{"compound": "ScAlO3 perovskite", "space_group": "Pnma", "system": "Br substituting for O (site 1 of 2), 1 in 24", "method": "r2SCAN meta-GGA", "remark": "doubtful: the cell, or its vacuum, may be too small for this result", "maximum spin magnetic moment on a single atom [μB]": 0.319}
{"compound": "RaN2", "space_group": "C2/c", "system": "(010) surface, 6.7 Å film", "method": "PET-MAD-S 1.6 (machine-learned potential)", "surface energy γ [J m⁻²]": 0.5}
{"compound": "Fe7Co (1 1 0) surface", "space_group": "Fmmm", "system": "4.0 Å film", "method": "EAM (force field)", "surface energy γ [J m⁻²]": 1.4}
{"compound": "NbV4In", "space_group": "F-43m", "system": "neutral Nb antisite on the In site (Nb_In), 24-atom cell, from the pure elements", "method": "MACE-MPA-0 (machine-learned potential)", "formation energy [eV]": -0.9}
{"compound": "Ag3O4", "space_group": "P2_1/c", "experimental value": "volume 12.84 Å³/atom (diffraction)", "method": "MACE-MPA-0 (machine-learned potential)", "V/N [A^3/atom]": 14}
{"compound": "scheelite-type BaWO4", "system": "Er atom occupying a W lattice site (Er_W), 1 in 4", "method": "TASK", "cell spin magnetic moment [μB]": 6, "maximum spin magnetic moment on a single atom [μB]": 3.063}
{"compound": "Ta4Mo5 (1 1 0) surface", "space_group": "I4/mmm", "system": "20.3 Å film", "method": "r2SCAN meta-GGA", "DOS near EF (about ±0.2 eV) [states/eV per atom]": 0.663}
{"compound": "InB4P3Sb2", "space_group": "Cm", "method": "r²SCAN+rVV10", "a-axis length [Å]": 6.211, "lattice parameter b [Å]": 3.588, "cell parameter along the c axis [Å]": 15.12, "D_calc [g/cm^3]": 4.919, "average nearest-neighbor distance [Å]": 2.076, "average nearest-neighbor distance around In (CN = 3) [Å]": 2.414}
{"compound": "PtTe", "space_group": "R-3m", "system": "Zn atom occupying a Pt lattice site (Zn_Pt), 1 in 14", "method": "r²SCAN+rVV10", "a-axis length [Å]": 3.972, "cell parameter along the c axis [Å]": 20.16, "doped-site bond distance d_avg, averaged over the 6 nearest neighbours [Å]": 2.686, "lattice volume change on a per-atom basis [%]": 0.044}
{"compound": "V4Rh5 (1 1 0) surface", "space_group": "I4/mmm", "system": "11.3 Å film", "method": "r²SCAN+D3(BJ)", "DOS near EF (about ±0.2 eV) [states/eV per atom]": 0.924, "spin polarization around the Fermi energy [%]": 50.88, "maximum spin magnetic moment on a single atom [μB]": 1.827}
{"compound": "TaCo2NiSi5", "system": "(11-20)-cut slab, about 8 Å thick (on the ordered crystal's own axes)", "method": "N12", "DOS near EF (about ±0.2 eV) [states/eV per atom]": 0.515}
{"compound": "Bi2TeSeS", "space_group": "C2/m", "method": "PET-MAD-S 1.6+D3(BJ) (machine-learned potential)", "formation enthalpy [eV/atom]": -0.4}
{"compound": "Ti4TaAl5", "space_group": "P4/mmm", "system": "(110) surface, 5.9 Å film", "method": "HISS", "DOS near EF (about ±0.2 eV) [states/eV per atom]": 0.508}
{"compound": "Pd7SnP2", "space_group": "Fmmm", "method": "r²SCAN+rVV10+SOC", "DOS near EF (about ±0.4 eV) [states/eV per atom]": 0.417}
{"compound": "LaNbPO", "space_group": "P4/nmm", "method": "SevenNet-l3i5 (machine-learned potential)", "lowest zone-center optical phonon frequency (negative if imaginary) [cm-1]": 51.08}
{"compound": "Ga2SiO5", "space_group": "Cmcm", "method": "r2SCAN meta-GGA", "me* [m₀]": 0.35}